GFN1-xTB (tight binding) predicts that Mo4SSe7 (space group P3m1, #156) ((0001) plane strained biaxially by -2.4%) (remark: doubtful: it relaxed to a cell whose proportions differ from the given one's by over 8%) has a volume of 19 Å^3/atom.
DFT (PBE) gives TiSi (space group Cmmm, #65) ((001) plane strained biaxially by +1.5%) a longest center-to-vertex distance in the Si coordination polyhedron of 2.840 angstrom and a lattice strain perpendicular to the (001) planes of -1.172 %.
DFT-LDA gives LiZrNbCo (space group Pmm2, #25) a volume of 15 Å^3/atom.
MACE-MPA-0+D3(BJ) (machine-learned potential) gives K3Cl2Br (space group P-6m2) (P-6m2 order with 19% unlike pairs) an E_form of -2.1 eV per atom.
revPBE gives KSr2AsCl2 (space group P-6m2, #187) a C33 of 49.24 GPa, a C44 of 5.47 GPa, a Poisson's ratio (Voigt–Reuss–Hill average) of 0.309, a longitudinal wave velocity of the polycrystalline aggregate of 3.518 km s⁻¹, a transverse sound velocity v_t of the polycrystalline aggregate of 1.850 km s⁻¹ and a θ_D from the mean sound velocity of 189.8 K.
DFT (PBEsol) gives YNbO4 (space group P21/c, #14) ((100) plane strained biaxially by -0.5%) a volume of 13 Å^3/atom. In the lab, unstrained YNbO4 (C2/c) shows a volume of 12.22 Å³/atom (diffraction).
SevenNet-l3i5 (machine-learned potential) predicts that BaPbZr2O6 (space group Pmm2) has a volume of 15 Å^3/atom.
r2SCAN meta-GGA predicts that GePb3C3Sn (space group Pmm2, #25) (-2.25% strain along the [100] axis, no transverse cell relaxation) has a ⟨d_NN⟩ of 2.314 angstrom, a min. Sn–1NN distance of 2.214 angstrom and a longest center-to-vertex distance in the Sn coordination polyhedron of 2.225 angstrom.
DFT (PBE) gives CaRuO2Se (space group P4/mmm) (remark: doubtful) a DOS spin polarization near E_F of 17.30 % and a highest spin moment of any atom of 0.382 μB.
r2SCAN meta-GGA predicts that BeZnS2 (space group R3m, #160) ((0001) plane strained biaxially by +3%) has a static k value of 9.
DFT-LDA gives PbMgSe2 (space group R-3m, #166) a volume of 24 Å^3/atom.
r2SCAN meta-GGA gives Hf5ZrCN5 (space group Cm) a lattice constant a of 16.75 angstrom, a cell parameter along the b axis of 3.220 angstrom, a lattice constant c of 5.585 angstrom, a crystal density of 12.46 g/cc, a ⟨d_NN⟩ of 2.252 angstrom and a conventional-cell β of 109.5 deg.
rev-vdW-DF2 predicts that TiTa (space group R-3m) has a D(E) averaged from about 0.2 eV below to about 0.2 eV above E_F of 1.510 states/eV per atom, a mean carrier speed at the Fermi energy of 4.149 10⁵ m/s and an E − E(P-6m2) of -8.35 meV per atom.
DFT (PBE) predicts that InGaAlN3 (space group P3m1, #156) ((11-20) plane strained biaxially by -1.5%) has a calculated VBM–CBM gap of 1.3 eV.
SevenNet-l3i5 (machine-learned potential) gives LuAlTa2O8 (space group P2) (remark: without LO-TO splitting) a top zone-centre optical mode of 801 cm-1.
DFT (PBEsol) predicts that Al2NP (space group R3m, #160) has a bulk modulus of 111 GPa.